Computed values

| crystal | space group | system | functional | remark | calculated band-gap energy [eV] | experiment |
|---|---|---|---|---|---|---|
| BaTiO3 | Pm-3m | on the lattice of SrTiO3 | GW (G₀W₀@PBE) | - | 3.15 | unstrained BaTiO3 (Pm-3m): band gap 3.41 eV (thermal gap from high-temperature equilibrium conductivity (above 600 C), conductivity minimum vs PO2) |
| Cu4 Sc1 Y3 | Im-3m | (001) plane strained biaxially by +3%, remaining dimensions unchanged | DFT (PBEsol) | - | 0.00 | - |
| H3TeCCl3 | P21/c | +1% uniaxial strain along [010] | r2SCAN+D3(BJ) | - | 3.29 | - |
| Cu2 Ga1 In1 O4 | P-3m1 | - | HSE06+D3(BJ)-ATM | - | 1.81 | - |
| Fe2PtNi5 | P4/mmm | +1% uniaxial strain along [001], other dimensions held | DFT (PBE) | - | 0.00 | - |
| Hg4Te3Se | P-43m | - | PW91 | - | 0.00 | - |
| O5 Ta1 V1 | Pm | - | DFT (PBE) | - | 0.73 | - |
| C2 Si1 Ti1 | P3m1 | +3% equibiaxial strain in (0001) | DFT (PBEsol) | - | 1.18 | - |
| Ba1 Hf2 O6 Sr1 | P4/mmm | uniaxially strained by +2% along [110] | DFT (PBEsol) | - | 3.41 | - |
| rock-salt KBr | - | - | PBE0 | - | 6.28 | band gap 7.6 eV |
| Lu4 O12 Ti3 | R-3 | - | DFT-LDA | - | 2.65 | - |
| S1 Se3 W2 | P-6m2 | - | GFN1-xTB (tight binding) | - | 1.03 | - |
| cubic BaZrO<sub>3</sub> | Pm-3m | -1.5% equibiaxial strain in (001) | HSE06 hybrid DFT | - | 4.61 | unstrained BaZrO3 (perovskite, Pm-3m): band gap 5.0 eV (powder, optical spectroscopy) |
| Cr1 In1 O3 | R3c | - | HSE06 hybrid DFT | - | 3.42 | - |
| Cu2 I3 | R-3c | at 8 GPa | AM05 | - | 0.00 | - |
| Au3 In1 O2 | Pmma | uniaxially strained by +2.25% along [001] | rev-vdW-DF2 | - | 0.00 | - |
| Li2FeCoO4 | I-4m2 | - | AM05 | - | 0.00 | - |
| cubic perovskite CsPbI<sub>3</sub> | - | at 2 GPa | GW (G₀W₀@PBE) | - | 1.87 | - |
| Hf1 Si4 Ti3 | Pmm2 | - | r2SCAN meta-GGA | - | 0.00 | - |
| As3 Ga2 In4 P3 | Cm | uniaxially strained by +1% along [001] | r2SCAN meta-GGA | - | 0.60 | - |
| Ge1 Hf1 N4 Sn2 | Cm | - | HSE06@PBE | - | 1.92 | - |
| Pb2 S1 Se1 | - | two-dimensional crystal | GLLB-SC | - | 2.35 | - |
| LiBS2 | P3m1 | -2% uniaxial strain along [0001] | GW (G₀W₀@PBE) | doubtful: the k-points may have missed a band edge, or a crossing of bands | 1.97 | - |
| Se | P3<sub>1</sub>21 | (0001) plane strained biaxially by +1.5%, remaining dimensions unchanged | HSE06 hybrid DFT | - | 1.18 | unstrained Se (P3121): band gap 1.8 eV (0 K) |
| Ag2 Cu1 Sn1 | Pmm2 | uniaxially strained by -0.5% along [001] | r2SCAN meta-GGA | - | 0.00 | - |
| La1 Sc1 Te3 | P3m1 | - | B3PW91 | - | 1.97 | - |
| Nb1 Si4 Ti1 | Amm2 | - | r2SCAN meta-GGA | - | 0.00 | - |
| AlB2-type MgB2 | P6/mmm | - | BLYP | - | 0.00 | band gap 0 eV (a metal, no gap) |
| In4 S1 Se1 Te2 | P3m1 | (0001) plane strained biaxially by -3%, remaining dimensions unchanged | DFT-LDA | - | 0.19 | - |
| ZnAl<sub>2</sub>O<sub>4</sub> spinel | Fd-3m | - | DFT (PBEsol) | - | 3.98 | - |
| vacancy-ordered double perovskite Cs<sub>2</sub>TeCl<sub>6</sub> | - | (001) plane strained biaxially by +2%, remaining dimensions unchanged | DFT (PBE) | - | 2.68 | unstrained Cs2TeCl6 (Fm-3m): optical gap 2.51 eV (powder, optical absorption edge) |
| Cu5 In3 O4 | C2/m | at 20 GPa | DFT (PBEsol) | - | 0.00 | - |